Calculated properties

We ran DFT (PBEsol) on Al2GeS [I-42d] ((110) plane strained biaxially by -1%) and found that its calculated direct gap Eg,dir is 1.351 eV. We ran SevenNet-0 (machine-learned potential) on Zn5Se4Te [R3m] and found that its elastic constant C44 is 16.32 GPa, its ν (Hill average) is 0.342, its longitudinal wave speed cL in a polycrystal is 3.922 km/s, its aggregate shear-wave velocity VS is 1.921 km/s and its Debye characteristic temperature from elastic data is 220.5 K. When Ba2GaNbO6 [Fm-3m] ((111) plane strained biaxially by +1.5%) is calculated with DFT (PBEsol), the cell volume per atom is 13.2 Å³/atom. When In2Al2AsP3 [P3m1] is calculated with DFT (LDA), the cell volume per atom is 23.0 Å³/atom. When In3AlNP3 [Cm] ([001]–[010] shear strain: +3.6%) is calculated with DFT (r2SCAN), the elastic strain energy is 3.514 meV atom⁻¹ and the shear stress component is 1.473 GPa. We ran r²SCAN+D3(BJ) on InAlSe2Te [Cm] ((001) plane strained biaxially by -0.8%) (remark: without LO-TO splitting) and found that its highest phonon wavenumber at q = 0 (without LO–TO splitting) is 328 cm-1. We ran DFT (r2SCAN) on Y2In [P63/mmc] (ε_[1-100] = -1.2%, uniaxial) and found that its calculated band gap is 0.00 eV. When InGaSSe [Cm] is calculated with MACE-MPA-0+D3(BJ) (machine-learned potential), the bulk modulus K is 28 GPa. We ran hybrid DFT (HSE06) on Cu2Si [Cmcm] and found that its near-Fermi-level density of states (DOS, window half-width ≈ 0.2 eV) is 0.185 states/eV per atom and its energy relative to the P-62m phase is 1.30 meV atom⁻¹. When Sc4La3GaO12 [P-1] is calculated with TM, the calculated direct gap Eg,dir is 3.273 eV. When SrNbO3 (Pnma) is measured, the volume is 13.07 Å³/atom (diffraction). We ran DFT (r2SCAN) on SrNbO3 [Imma] and found that its cell volume per atom is 13.1 Å³/atom. When YZnGa5 [P4/mmm] is calculated with DFT (r2SCAN), the cell volume per atom is 18.9 Å³/atom. When LiBaSb [P63/mmc] is calculated with DFT (PBEsol), the formation energy is -0.97 eV per atom. When ZrSn2SiO8 [Cmm2] is calculated with DFT (PBEsol), the formation energy is -2.37 eV per atom. When Hg3Mg2Zn2Se7 [P1] is calculated with DFT (LDA) (remark: doubtful: it includes the strain energy of another functional's geometry), the formation energy is -0.60 eV per atom. We ran AM05 on Sc3ZnAl3Ge2 [P-62m] and found that its cell volume per atom is 17.3 Å³/atom. We ran DFT (PBEsol) on Sc4CSe3 [Cmmm] and found that its frequency of the lowest Γ-point optical mode (negative values denote imaginary frequencies) is 114.2 cm-1, its electron-phonon coupling strength λ is 0.285 and its electron mean free path at 300 K is 6.833 nm. When alpha-TiPd ([001]–[100] shear strain: +3.38%) is calculated with hybrid DFT (HSE06) (remark: without LO-TO splitting), the highest phonon wavenumber at q = 0 (without LO–TO splitting) is 250 cm-1. When Z-phase TaCrN ((100) plane strained biaxially by -0.5%) is calculated with DFT (r2SCAN), the near-Fermi-level density of states (DOS, window half-width ≈ 0.2 eV) is 0.338 states/eV per atom, the elastic strain energy is 0.970 meV atom⁻¹ and the average in-plane stress (σxx + σyy)/2 (tensile > 0) is -2.911 GPa. We ran DFT (r2SCAN) on In2Ga2P3Bi [Cmm2] and found that its theoretical density is 5.438 g cm⁻³, its mean NN distance is 2.491 Å, its cell parameter a is 8.250 Å, its b is 8.363 Å, its lattice parameter c is 5.939 Å and its mean distance between the bismuth site and the 4 closest atoms is 2.712 Å. When TiO2(B) [C2/m] (+1% uniaxial strain along [010], other dimensions held) is calculated with DFT (r2SCAN), the mean NN distance is 1.858 Å, the minimum first-shell distance around O is 1.766 Å and the distance from oxygen to the furthest atom in its first coordination sphere is 2.131 Å. We ran TPSS on Zr2TaVN4 [P3m1] and found that its cell volume per atom is 10.9 Å³/atom. When ScAl5N6 [P3m1] is calculated with DFT (r2SCAN), the calculated direct gap Eg,dir is 3.382 eV. When AgInSn2 [P4/mmm] is calculated with DFT (LDA), the near-Fermi-level density of states (DOS, window half-width ≈ 0.2 eV) is 0.383 states/eV per atom and the average Fermi velocity is 9.729 10⁵ m/s. When Mg2Sc6O [Fm-3m] is calculated with DFT (LDA), the near-Fermi-level density of states (DOS, window half-width ≈ 0.2 eV) is 1.065 states/eV per atom, the Hill-averaged shear modulus GH is 45.29 GPa, the polycrystalline Young's modulus (Hill) is 112.1 GPa, the elastic constant C11 is 110.7 GPa, the elastic constant C12 is 51.46 GPa and the elastic constant C44 is 60.20 GPa. When RbTlTe [R3m] is calculated with DFT (r2SCAN), the harmonic average of the effective mass of holes over crystal directions is 0.754 mₑ. We ran DFT (LDA) on SnGeS4 [I-4] ((100) plane strained biaxially by +3%) and found that its elastic strain energy is 6.440 meV atom⁻¹ and its average in-plane stress (σxx + σyy)/2 (tensile > 0) is 1.459 GPa. When β-WO3 [Pbcn] (ε_[100] = +0.5%, uniaxial) is calculated with DFT (PBEsol) (remark: without LO-TO splitting), the highest phonon wavenumber at q = 0 (without LO–TO splitting) is 1064 cm-1. We ran TM on Pb4HgTeSe4 [I4/m] (remark: doubtful: it includes the strain energy of another functional's geometry) and found that its formation energy is -0.41 eV per atom. When SrLaAgIn [F-43m] is calculated with hybrid DFT (HSE06), the formation energy is -0.40 eV per atom. When Ga5Sc3N8 [P3m1] is calculated with r²SCAN+rVV10, the harmonic average of the effective mass of holes over crystal directions is 0.688 mₑ. As measured, YAsO4 (I41/amd) has a volume of 12.40 Å³/atom (diffraction). When scheelite-type YAsO4 [I41/a] is calculated with hybrid DFT (HSE06), the cell volume per atom is 11.6 Å³/atom.